Calculated properties

Hf$_{2}$Zr$_{3}$In in P$\bar{6}$m2, No. 187 / rSCAN / mean density of states in a window of roughly ±0.2 eV centred on E$_{F}$ 0.748 states/eV per atom
L21 LuCu$_{2}$In / PBEsol / mean density of states in a window of roughly ±0.2 eV centred on E$_{F}$ 0.331 states/eV per atom / average Fermi velocity 7.043 10⁵ m/s
Ge$_{2}$SiC in P$\bar{4}$m2, No. 115, +2% biaxial strain in the (001) plane / r2SCAN / mean density of states in a window of roughly ±0.2 eV centred on E$_{F}$ 0.045 states/eV per atom
body-centered cubic Ni / PBE / mean density of states in a window of roughly ±0.2 eV centred on E$_{F}$ 1.756 states/eV per atom / spin polarization around the Fermi energy -70.28 % / largest single-site spin moment (m$_{max}$) 0.590 μ_B / E − E$_{fcc}$ 94.25 meV atom⁻¹ [experimental value: Ni (Fm-3m): ordered moment 0.62 μB (for Ni, neutron scattering)]
α-NiS in P6$_{3}$/mmc, No. 194, +1.2% biaxial strain in the (0001) plane / AM05 / mean density of states in a window of roughly ±0.2 eV centred on E$_{F}$ 0.690 states/eV per atom / average Fermi velocity 3.333 10⁵ m/s
TaMnPb$_{2}$Si$_{2}$ in C2/m, No. 12 / PBEsol / mean density of states in a window of roughly ±0.2 eV centred on E$_{F}$ 0.596 states/eV per atom / spin polarization around the Fermi energy -25.66 % / largest single-site spin moment (m$_{max}$) 3.417 μ_B
WMo in Cmmm, No. 65, +1.5% biaxial strain in the (010) plane / LAK / mean density of states in a window of roughly ±0.2 eV centred on E$_{F}$ 0.446 states/eV per atom / average Fermi velocity 7.879 10⁵ m/s / half-trace of the in-plane stress tensor (compression negative) 6.578 GPa
MnVO$_{3}$ in R3c, No. 161 / PBEsol / mean density of states in a window of roughly ±0.2 eV centred on E$_{F}$ 0.268 states/eV per atom / largest single-site spin moment (m$_{max}$) 1.148 μ_B